DFT (r2SCAN) run on GaAgLa [#44] finished: average volume per atom = 23.6 A^3/atom
DFT (r2SCAN) run on Pd2Y3 [#148] finished: average volume per atom = 24.5 A^3/atom
r2SCAN+rVV10 run on Cs3CdNO3I4 [#62] finished: average volume per atom = 34.7 A^3/atom
DFT (r2SCAN) run on Sn3NiMg [#65] finished: average volume per atom = 23.1 A^3/atom
r2SCAN+rVV10 run on TlKSiS3 [#12] finished: average volume per atom = 26.4 A^3/atom
r2SCAN+rVV10 run on ZnFrI3 [#36] finished: average volume per atom = 42.4 A^3/atom
DFT (r2SCAN) run on Ga3Ni2La3 [#189] finished: average volume per atom = 22.3 A^3/atom
DFT (r2SCAN) run on GaSc6As2Se3 [#12] finished: average volume per atom = 20.6 A^3/atom
DFT (r2SCAN) run on Zn2Ag2Mg3P4 [#164] finished: average volume per atom = 18.0 A^3/atom
r2SCAN+rVV10 run on AcLa2Cs3S6 [#12] finished: average volume per atom = 33.0 A^3/atom
r2SCAN+rVV10 run on SnGeS4 [#12] finished: average volume per atom = 21.5 A^3/atom
r2SCAN+rVV10 run on RbCsSiTeSeS [#12] finished: average volume per atom = 35.8 A^3/atom
DFT (r2SCAN) run on D03 Mg3Pr finished: average volume per atom = 25.7 A^3/atom; vs measured: volume 25.48 Å³/atom (diffraction)
r2SCAN+rVV10 run on Na3LaSm2Se6 [C2/m] finished: average volume per atom = 26.8 A^3/atom
r2SCAN+rVV10 run on C13H12Cl2O6Zn [#2] finished: average volume per atom = 10.6 A^3/atom
DFT (r2SCAN) run on InIrHo4 [#216] finished: average volume per atom = 25.8 A^3/atom